Simulation summary

ScHf5Zn6 (Immm)
functional: r2SCAN
shear modulus: 51.4 GPa
Young's modulus: 134 GPa
Poisson ratio: 0.31
density: 10.4 g/cm³
hydrostatic bulk modulus: 117 GPa
universal anisotropy index: 2.3

LiI (Fm-3m)
functional: r2SCAN+rVV10
shear modulus: 15.2 GPa
Young's modulus: 37.3 GPa
Poisson ratio: 0.23
density: 4.19 g/cm³
hydrostatic bulk modulus: 22.7 GPa
universal anisotropy index: 0.03
experimental value: shear modulus = 10.89 GPa (NaCl structure, polycrystal, 298 K, Voigt-Reuss-Hill average of single-crystal constants, from single-crystal elastic constants), Young's modulus = 27.45 GPa (NaCl structure, polycrystal, 298 K, Voigt-Reuss-Hill average of single-crystal constants, from single-crystal elastic constants), Poisson's ratio = 0.264 (single crystal, 300 K), density = 4.08 g/cm³ (cubic), bulk modulus = 19.16 GPa (rock salt, single crystal, 295 K, adiabatic, ultrasonic pulse)